We ran MACE-MPA-0 (machine-learned potential) on Ge$_{2}$Sb$_{2}$S$_{5}$ (space group Cm, monoclinic) (+1% (001) biaxial strain) and found that its cell volume per atom is 25.6 Å^3/atom. When YSc2In2N5 (space group Immm) (+1.6% biaxial strain in the (001) plane, other dimensions held) is calculated with PBE, the conduction-band effective mass is 0.14 m₀. When SrPbSnTiO6 (space group I-4) is calculated with r2SCAN, the directionally averaged hole effective mass (harmonic mean) is 1.281 m₀. When the cesium strontium chloride CsSrCl$_{3}$ (space group Cmcm, orthorhombic) (-0.75% (100) biaxial strain) is calculated with PBEsol+D3(BJ) (remark: doubtful: it relaxed to a cell whose proportions differ from the given one's by over 8%), the conduction-band effective mass is 0.66 m₀. We ran PBEsol on AlNbO4 (space group Pbcn) (+2.4% biaxial strain in the (001) plane) and found that its lowest ω$_{opt}$(Γ) (< 0 if imaginary) is 88.30 cm⁻¹, its direction-averaged optical dielectric constant is 5.546 and its n$_{avg}$ (long-wavelength limit, mean over directions) is 2.355. When NiAs-type MoN (space group P63/mmc) (+1.5% biaxial strain in the (0001) plane) is calculated with PBE, the electronic DOS in a window of about ±0.2 eV centered on the Fermi energy is 0.494 states/eV per atom, the average Fermi velocity is 6.662 10⁵ m/s, the strain-induced change in total energy is 8.939 meV atom⁻¹ and the ⟨σ$_{∥}$⟩ (tension positive) is 9.137 GPa. When BaAlSiH (space group P3m1, trigonal) (+1% biaxial (0001) strain at constant perpendicular cell length) is calculated with LDA, the conduction-band effective mass is 0.25 m₀. We ran PBE on the lithium magnesium manganese oxide LiMg$_{6}$MnO$_{8}$ (space group P4/mmm, tetragonal) and found that its magnetic moment is 0.25 μ_B/atom. When ordered In$_{0.625}$Ga$_{0.375}$Te (space group C2, monoclinic) is calculated with PET-OMAD-S (machine-learned potential), the cell volume per atom is 29.4 Å^3/atom. When the cobalt copper germanide CoCuGe$_{2}$ (space group Pmn2$_{1}$, orthorhombic) (+1% (100) biaxial strain) is calculated with PBE, the calculated E$_{gap}$ is 0.00 eV. When the barium tantalum tin oxide Ba$_{2}$TaSnO$_{6}$ (space group P4/mmm, tetragonal) is calculated with PBEsol, the G$_{VRH}$ is 80.67 GPa, the Young's modulus (Voigt–Reuss–Hill average) is 201.7 GPa, the elastic tensor component C$_{11}$ is 297.5 GPa, the elastic tensor component C$_{12}$ is 83.99 GPa, the elastic tensor component C$_{13}$ is 65.89 GPa and the elastic tensor component C$_{33}$ is 207.0 GPa. When the Fe-Pd compound FePd (space group P$\bar{6}$m2, hexagonal) is calculated with EAM (force field), the cell volume per atom is 13.3 Å^3/atom. We ran MACE-MPA-0 (machine-learned potential) on CuInSnO4 (space group Pmc21) (at 10 GPa) and found that its cell volume per atom is 11.5 Å^3/atom. Experiment gives unstrained MgSnN2 (alloy, Fm-3m) a band gap of 2.3 eV. We ran PBEsol on the magnesium tin nitride MgSnN$_{2}$ (space group P3m1, trigonal) (using the MgGeN$_{2}$ cell parameters) and found that its calculated E$_{gap}$ is 0.27 eV. When a two-dimensional (2D) nanosheet of BiSb$_{3}$Te$_{6}$ is calculated with PBEsol, the conduction band minimum below the vacuum level is 4.52 eV. We ran rigid-ion Morse (force field) on the cobalt chromium iron oxide Co$_{2}$CrFe$_{3}$O$_{8}$ (space group R$\bar{3}$m, rhombohedral) (+1.5% (0001) biaxial strain) and found that its cell volume per atom is 10.6 Å^3/atom. When the lanthanum zirconium titanium oxide La$_{2}$ZrTiO$_{7}$ (space group Cmc2$_{1}$, orthorhombic) is calculated with MACE-MPA-0 (machine-learned potential), the G$_{VRH}$ is 44.34 GPa, the Young's modulus (Voigt–Reuss–Hill average) is 117.9 GPa, the polycrystalline Poisson's ratio ν (Hill average) is 0.330, the aggregate compressional wave velocity V$_{P}$ is 5.554 km/s, the polycrystalline transverse sound velocity is 2.799 km/s and the elastic-constant Debye temperature T$_{D}$ is 386.7 K. We ran MACE-MPA-0 (machine-learned potential) on GeSn$_{8}$C (space group Imm2, orthorhombic) and found that its cell volume per atom is 29.4 Å^3/atom. When a sheet of Hf2Pt2Se3S5 (+3% biaxial strain in its plane) is calculated with PET-MAD-S 1.6+D3(BJ) (machine-learned potential), the strain-induced change in total energy is 13.44 meV atom⁻¹ and the average in-plane stress (tensile positive) is 1.968 N/m. When ordered Rb$_{0.5}$Na$_{0.5}$LiO (space group Pmn2$_{1}$, orthorhombic) (+2.4% [001] uniaxial strain) is calculated with PBE+D4, the directionally averaged hole effective mass (harmonic mean) is 1.904 m₀. When TaMoS$_{2}$Se$_{2}$ (space group P$\bar{6}$m2, hexagonal) is calculated with LAK, the electronic DOS in a window of about ±0.2 eV centered on the Fermi energy is 0.418 states/eV per atom. We ran PBE+U on the lithium vanadium ruthenium oxide Li$_{3}$VRuO$_{5}$ (space group P$\bar{1}$, triclinic) and found that its ΔE$_{f}$ is -2.15 eV/atom. We ran PBE on the tin lead silicide Sn$_{2}$Pb$_{3}$Si$_{3}$ (space group R3m, rhombohedral) and found that its electronic DOS in a window of about ±0.2 eV centered on the Fermi energy is 0.139 states/eV per atom. We ran LDA on BaP2 (space group P6/mmm) and found that its electronic DOS in a window of about ±0.2 eV centered on the Fermi energy is 0.455 states/eV per atom.